First-principles data

Compound & Symmetry & Case & lab value & Functional & Remark & Result \\
\hline
anatase-type zirconium(IV) oxide & - & -1.2% equibiaxial strain in (110) & unstrained ZrO2 (P21/c): volume 11.74 Å³/atom (diffraction) & rigid-ion Morse (force field) & - & atomic volume 14.1 A^3/atom \\
InAlP₂ (indium aluminum phosphide) & C2/m & - & Al0.5In0.5P (alloy, F-43m): smallest direct gap 2.61 eV (film, 6e+17 carriers per cm³, p-type cladding layer in laser structure, photoreflectance) & HISS & - & theoretical E_gap 0.00 eV \\
intermetallic TiRh₂In & P4/mmm & - & - & HSE06 & doubtful: the cell is unstable against strain in DFT & second-order elastic constant C11 207.7 GPa; second-order elastic constant C12 234.6 GPa; second-order elastic constant C13 144.5 GPa; second-order elastic constant C33 267.1 GPa; second-order elastic constant C44 75.09 GPa \\
Ag₂Ga₂GeO₆ & C2/m & - & - & r2SCAN & - & lowest Γ-point phonon frequency excluding acoustic modes (imaginary reported as negative) 64.70 cm^-1 \\
MgTlBiCl₆ (magnesium thallium bismuth chloride) & P312 & - & - & PET-OMat-S (machine-learned potential) & - & atomic volume 32.4 A^3/atom \\
Mg₂CdSe₃ (magnesium cadmium selenide) & Cmc2₁ & - & - & DD-r2SCANH & - & theoretical E_gap 3.72 eV \\
hafnium(IV) oxide (HfO₂) & P4₂/nmc & +3% biaxial (110) strain at constant perpendicular cell length & - & r2SCAN & - & mean NN distance 2.056 angstrom; smallest first-neighbour distance of hafnium 2.056 angstrom; maximum first-shell Hf–neighbour separation r_max 2.471 angstrom \\
Cs₂Na₂ZrS₃Se & P1 & at the lattice parameters of Cs₂Ag₂ZrS₃Se & - & PBEsol & - & lowest Γ-point phonon frequency excluding acoustic modes (imaginary reported as negative) 38.01 cm^-1; average high-frequency dielectric constant 4.128; directionally averaged long-wavelength refractive index 2.032 \\
PbGe₅C₂ & Pmm2 & - & - & r2SCAN & - & atomic volume 18.7 A^3/atom \\
intermetallic MgCuAl & Imma & - & - & r2SCAN & - & λ_ep 0.172; electron mean free path at 300 K 28.28 nm \\
Zr3S4Te2 & P-3m1 & at 1.5 GPa & - & v2-sregTM & - & average DOS within approximately ±0.2 eV of the Fermi level 0.244 states/eV per atom \\
La₂RhSe (lanthanum rhodium selenide) & R3̄m & - & - & r2SCAN & - & resistivity–mean free path product in the basal plane 20.26 10⁻¹⁶ Ω m²; ρλ along the c-axis 15.74 10⁻¹⁶ Ω m² \\
TaNiGe₂ (tantalum nickel germanide) & P4/mmm & - & - & HSE06 & - & enthalpy of formation 0.04 eV atom⁻¹ \\
Ba₂La₂Ag₂SeS₅ & Cm & - & - & MACE-MPA-0 (machine-learned potential) & - & enthalpy of formation -1.64 eV atom⁻¹ \\
TiReS3Se & P3m1 & - & - & optB88-vdW & - & atomic volume 19.2 A^3/atom \\
Ga₂BAs₃ & I4̄m2 & - & - & PBEsol & - & atomic volume 19.4 A^3/atom \\
Cd₈S₂Te₃Se₃ & P1 & - & - & optPBE-vdW & - & atomic volume 31.4 A^3/atom \\
silicon(IV) sulfide (SiS₂) & Pnnm & - & - & r2SCANh & - & theoretical E_g^dir 2.059 eV \\
BaK2HfSe3S & P1 & - & - & MACE-MPA-0 (machine-learned potential) & - & atomic volume 34.0 A^3/atom \\
SrMn₂As₂ (strontium manganese arsenide) & I4/mmm & pressurized to 0.5 GPa & - & PBEsol & - & net magnetic moment μ 0.00 μ_B/atom \\
Mn7Pd & Im-3m & - & - & PET-OMat-S (machine-learned potential) & - & second-order elastic constant C11 98.29 GPa; second-order elastic constant C12 134.9 GPa; second-order elastic constant C44 92.68 GPa \\
CuTiP₂ (copper titanium phosphide) & P4/nmm & - & - & PBEsol & - & theoretical E_gap 0.00 eV \\
intermetallic BaZnGa₂Al & I4̄m2 & - & - & SevenNet-0 (machine-learned potential) & - & polycrystalline shear modulus in the Voigt-Reuss-Hill approximation 10.76 GPa; Hill Young's modulus E_H 29.70 GPa; second-order elastic constant C11 57.64 GPa; second-order elastic constant C12 27.41 GPa; second-order elastic constant C13 35.55 GPa; second-order elastic constant C33 62.08 GPa \\
TiWGe₂Si₂ & F222 & - & - & HSE06 & - & average DOS within approximately ±0.2 eV of the Fermi level 0.212 states/eV per atom \\